DFT results

[HSE] SrCaAuBi (F4̄3m, cubic): formation energy per atom = -0.9 eV/atom
[r²SCAN] Fr₂MnI₅Cl (I4mm, tetragonal): formation energy per atom = -1.3 eV/atom
[GGA-PBEsol] CaAgN (P4₂/mmc, tetragonal): formation energy per atom = -0.4 eV/atom
[GGA-PBEsol] Ag₂Na₃H₅ (C2/m, monoclinic): formation energy per atom = 0.1 eV/atom
[HSE] BaSrZr2O6 (P-6m2): formation energy per atom = -3.3 eV/atom
[HSE] Cd₂HgSeTeS (C2, monoclinic): formation energy per atom = -0.6 eV/atom
[HSE] Au2CdSiSe3Te (Cm): formation energy per atom = -0.3 eV/atom
[BEEF-vdW] Ta₂MoPd (P4/mmm, tetragonal): formation energy per atom = -0.2 eV/atom
[r2SCAN+SOC] Ta2Nb4C3N3 (P3m1): formation energy per atom = -1.0 eV/atom
[LDA] Zr₄IrGa (I422, tetragonal): formation energy per atom = -0.6 eV/atom
[rev-vdW-DF2] Li₃SbSe₃S (Cm, monoclinic): formation energy per atom = -0.8 eV/atom
[HSE] NaClF2 (P63/mmc): formation energy per atom = -1.6 eV/atom
[GGA-PBEsol] Y₂In₃Ga₃Sb₈ (P3m1, trigonal): formation energy per atom = -0.2 eV/atom
[r2SCAN+D4] K4Na2Li2TeSe3 (Fmm2) (remark: doubtful: it includes the strain energy of another functional's geometry): formation energy per atom = -1.3 eV/atom
[PET-OMat-S (machine-learned potential)] Sc3RuLiAg (I4/mmm): formation energy per atom = -0.3 eV/atom
[SCAN] Ti2Mo2Ru (I4/mmm) (remark: doubtful: it includes the strain energy of another functional's geometry): formation energy per atom = -0.5 eV/atom
[RPA@r2SCAN] TiRhAs (F-43m): formation energy per atom = -0.9 eV/atom
[RPA@r2SCAN] AgAlS₂ (P3m1, trigonal): formation energy per atom = -1.0 eV/atom
[LDA] CaTiPd2 (P4/mmm): formation energy per atom = -0.6 eV/atom
[r²SCAN] BaMg₂Au (Cmcm, orthorhombic): formation energy per atom = -0.5 eV/atom
[r²SCAN] K₂SnHfTeSe₃ (Pm, monoclinic): formation energy per atom = -1.2 eV/atom
[optB88-vdW] BaSrI₂Br₂ (Pmn2₁, orthorhombic) (remark: doubtful: it includes the strain energy of another functional's geometry): formation energy per atom = -2.4 eV/atom
[MS2] Ba₂SrPbTe₄ (P2/m, monoclinic): formation energy per atom = -1.5 eV/atom
[MS-PBEl] CaZrO₃ (R3̄, rhombohedral): formation energy per atom = -3.3 eV/atom [measured: CaZrO3 (Pnma): formation enthalpy = -3.662 eV/atom (298 K, Kubaschewski's thermochemical tables)]